Simulation summary

As measured, Ca2Mg5Si8O22(OH)2 (C2/m) has a volume of 11.03 Å³/atom (diffraction).
Q: What does LDA give for Ca2Mg5Si8O22(OH)2 in C2/m?
A: The cell volume per atom is 10.7 Å^3/atom.

Experiment gives K3Nb2AsSe11 (Cc) a volume of 27.76 Å³/atom (diffraction).
Q: What does r²SCAN+rVV10 give for K3Nb2AsSe11 in Cc?
A: The cell volume per atom is 27.6 Å^3/atom.